1. rhombohedral La<sub>2</sub>OSeF<sub>2</sub> (R-3m), arsenic substituting for selenium (AsSe), 1 out of 6: r²SCAN a-axis lattice constant 4.154 Å, c-axis lattice parameter 44.94 Å, average nearest-neighbor distance at the 13-coordinate dopant site 3.344 Å, relative change in volume per atom 0.497 %
2. Y4Al2O (I4/mmm), (100) surface, 4.5 Å film: HSE (remark: doubtful: it includes the strain energy of another functional's geometry) surface energy γ 1.1 J/m²
3. monoclinic AgSbO<sub>3</sub> (C2/m): LMBJ calculated widest band gap in the vicinity of the Fermi level 1.901 eV, calculated electronic gap between occupied and empty levels 1.901 eV [lab value: AgSbO3 (R-3): optical gap 2.5 eV (at room temperature, by spectroscopic ellipsometry, on a pressed pellet)]
4. tetragonal Bi<sub>2</sub>OS<sub>2</sub> (P4/nmm): r2SCAN+D3(BJ) atomic volume 22 Å³ per atom
5. monoclinic Hf<sub>2</sub>TaS<sub>4</sub>Se<sub>2</sub> (C2/m), atomically thin sheet, layer number N = 1: r2SCAN+SOC E<sub>vac</sub> − E<sub>F</sub> 5.2 eV
6. Sr2TiPtO6 (I4/m), Ga substituting for Pt, 1 in 4: HSE (remark: doubtful) net spin magnetization integrated over the cell 1 Bohr magnetons
7. hexagonal TiB<sub>2</sub>, calcium substituting for titanium (CaTi), 1 out of 8: MS0 electronic density of states near the Fermi level (within about 0.4 eV) 0.168 states/eV per atom
8. orthorhombic SrPt<sub>2</sub>In<sub>3</sub> intermetallic (Cmcm), (110) slab, 6.7 Å thick film: SG4 E<sub>vac</sub> − E<sub>F</sub> 2.2 eV
9. orthorhombic cadmium mercury telluride CdHg<sub>2</sub>Te<sub>3</sub> (Pmm2), neutral interstitial mercury (Hg<sub>i</sub>), supercell size: 24 atoms, reference: pure elements: MACE-MPA-0 (machine-learned potential) (remark: doubtful) E<sub>form</sub> 1.2 eV
10. ZnV2O6 (Amm2), (110) surface, 3.7 Å film: HSE EA 4.5 eV
11. tetragonal Ta<sub>10</sub>W<sub>8</sub>CoRu intermetallic (I4/mmm): GGA-PBEsol electronic density of states near the Fermi level (within about 0.4 eV) 0.642 states/eV per atom, Voigt–Reuss–Hill shear modulus 89.60 GPa, aggregate Young's modulus Y (VRH) 241.4 GPa, highest Γ-point phonon frequency of the simulation cell 218.2 cm^-1, alloy formation enthalpy from the P4/mmm parent compounds Ta<sub>5</sub>W<sub>4</sub>Ru and Ta<sub>5</sub>W<sub>4</sub>Co 6.429 meV/atom, VRH Poisson's ratio 0.347
12. ScRhPtSn (I-4m2), (100) surface, 4.2 Å film: r²SCAN electronic density of states near the Fermi level (within about 0.2 eV) 0.445 states/eV per atom
13. Ca3Mg2Al (P4/mmm), (110) surface, 8.1 Å film: r²SCAN nearest-neighbor distance averaged over all atoms 3.291 Å, slab thickness d between the centres of the outermost atoms 5.573 Å, closest atom–atom distance 3.209 Å
14. rhombohedral Mg<sub>2</sub>SeTe (10-10) surface (R-3m), 10.4 Å thick film: MS0 (remark: doubtful: it includes the strain energy of another functional's geometry) surface energy γ 0.7 J/m²
15. tetragonal barium cobalt silver nitride Ba<sub>2</sub>CoAgN (P4/mmm), chlorine substituting for nitrogen (ClN), 1 out of 6: r2SCAN+SOC (remark: doubtful: it includes the strain energy of another functional's geometry) substitutional energy -0.6 eV
16. Zn2CdO3 (Cmc21), (110) surface, 10.1 Å film: GGA-PBEsol surface energy γ 1.0 J/m²